silicon carbide (space group P6̄m2) by r2SCAN => average volume per atom 11 Å3/atom [observed: SiC (R3m): volume = 10.36 Å³/atom (diffraction)]
ThPt₃ (space group Pm3̄m) by r2SCAN => average volume per atom 19 Å3/atom